First-principles data

LaLuRu2O6 (R3) by SevenNet-0 (machine-learned potential) (remark: doubtful: it relaxed to a cell whose proportions differ from the given one's by over 8%) => Voigt–Reuss–Hill shear modulus 37.24 GPa, polycrystalline Young's modulus (Hill) 100.9 GPa, C11 177.2 GPa, C12 109.7 GPa, C13 79.52 GPa, C33 158.8 GPa
Ti2Ni7 (Fmmm) by PBEsol => D(E) averaged from about 0.2 eV below to about 0.2 eV above EF 1.016 states/eV per atom
HfSiGe₂O₈ (No. 2), P-1 order with 50% unlike pairs by LDA (remark: doubtful: it includes the strain energy of another functional's geometry) => energy relative to the C2/m ordering with 67% unlike pairs 15.66 meV per atom
calcium disilicide (CaSi₂) (No. 141) by LDA => D(E) averaged from about 0.2 eV below to about 0.2 eV above EF 0.258 states/eV per atom
V₅Ru₄Co (No. 123), -2.25% biaxial strain in the (001) plane by r2SCAN (remark: doubtful) => ΔE vs. the undeformed cell 14.35 meV per atom
CoRh₄ (No. 87), on the lattice of IrRh4 by PBEsol+SOC => net spin moment 0.46 μB/atom
D0a NbNi₃ by r2SCAN => mean atomic volume 12.0 Å^3/atom [experiment: volume 12.32 Å³/atom (diffraction)]
Ca₆AlSnO₂ (No. 225) by PBEsol => mean atomic volume 21.8 Å^3/atom